DFT results

- Mn₃TeO₆ (manganese orthotellurate) (space group R-3, rhombohedral): DFT-PBEsol (remark: not the ground state) average volume per atom 12 Å³ per atom [expt.: volume = 12.11 Å³/atom (293 K, diffraction)]
- RbCaBr₂I (space group Pmma, orthorhombic), +1.2% [001] uniaxial strain: DFT-PBE longest Rb bond length in the first coordination shell 4.275 angstrom, mean ε_trans -0.360 %